Calculated properties

antifluorite Li2S (Fm-3m) by DFT (PBEsol) → volume per atom 15 Å³ per atom [lab value: volume = 15.62 Å³/atom (diffraction)]
B1 scandium monoarsenide by AM05 → volume per atom 20 Å³ per atom [lab value: volume = 20.39 Å³/atom (diffraction)]
SnSiO4 (Cmmm) by PET-OMat-S (machine-learned potential) → volume per atom 10 Å³ per atom
cadmium(II) telluride (P6₃/mmc, hexagonal) by BLYP → volume per atom 31 Å³ per atom [lab value: CdTe (F-43m): volume = 34.01 Å³/atom (diffraction)]
2H-carborundum (P6₃mc, hexagonal) by DFT (PBEsol) → volume per atom 10 Å³ per atom [lab value: volume = 10.34 Å³/atom (diffraction)]
ordered AlAs₀.₅Sb₀.₅ (P-4m2, tetragonal), +2% biaxial strain in the (001) plane by DFT (PBE) → volume per atom 28 Å³ per atom
B₂PSb (R3m, rhombohedral), +1.5% uniaxial strain along [0001] by PBE+D3 → volume per atom 15 Å³ per atom
cubic aluminum monophosphide, -3% biaxial strain in the (001) plane by PET-MAD-S 1.6 (machine-learned potential) → volume per atom 20 Å³ per atom
O3-RhNaO₂ by PET-OMAD-S (machine-learned potential) → volume per atom 11 Å³ per atom [lab value: volume = 10.75 Å³/atom (diffraction)]
Cs2TiCl6 (Fm-3m), +0.8% biaxial strain in the (001) plane by DFT (PBE) → volume per atom 34 Å³ per atom [lab value: unstrained Cs2TiCl6 (Fm-3m): volume = 29.64 Å³/atom (diffraction)]
rhombohedral germanium(II) telluride, at 2 GPa by SCAN → volume per atom 25 Å³ per atom [lab value: GeTe (Fm-3m) at ambient pressure: volume = 27.27 Å³/atom (diffraction)]
PtCuAl4 (I422) by PET-OMAD-S (machine-learned potential) → volume per atom 15 Å³ per atom